Simulation summary

compound & space group & system & theory & computed band-gap energy [eV] & expt. \\
\hline
Pd1 Ta1 & P4/nmm & ε_[100] = -1%, uniaxial & LAK & 0.00 & - \\
Ce1 Pt2 Zn3 & P6/mmm & under biaxial strain of -3% in the (0001) plane & r2SCAN meta-GGA & 0.00 & - \\
LiIO3 & P63 & +2% uniaxial strain along [0001], other dimensions held & DFT-LDA & 2.66 & unstrained LiIO3 (P63): band gap = 4.37 eV (room-temperature experimental gap) \\
S1 Se2 Te1 Zn4 & P4̄m2 & - & ωB97X & 6.75 & - \\
Al4 Mg1 Pd5 & P4/mmm & (100)-plane biaxial strain: -3%, cell clamped out of plane & HSE06 hybrid DFT & 0.00 & - \\
trichloromethane & P6₃ & external pressure of 3 GPa & HSE06+D3 & 6.63 & - \\
Ba2 S5 Sn1 Sr2 & P1 & ordered P1 structure with 50% unlike-atom pairs & vdW-DF2 & 1.90 & - \\
Fe3 Ir1 & P4/mmm & under biaxial strain of +2.4% in the (001) plane & DFT-LDA & 0.00 & - \\
Ga3 In5 Se4 Te4 & P3m1 & under biaxial strain of -0.5% in the (0001) plane & TASK & 1.03 & - \\
silver metaniobate & C2/m & - & PBE0 & 4.14 & AgNbO3 (phase not stated): band gap = 2.7 eV \\
Cs2 F6 Ga1 K1 & Fm3̄m & uniaxial strain ∥ [001]: +3%, transverse dimensions constant & r2SCAN meta-GGA & 7.12 & - \\
Fe2MnPd & Fm-3m & - & DFT (PBEsol) & 0.00 & - \\